Simulation summary

CsKBe2Br6 [Cm] by MN12-SX => computed smallest direct gap 4.869 eV
Ga2TeSe [P-6m2] by HSE06+D3 => computed smallest direct gap 1.017 eV [observed: GaTe0.5Se0.5 (alloy, monoclinic, C2/m): band gap = 1.8 eV (nanostructure, photoluminescence)]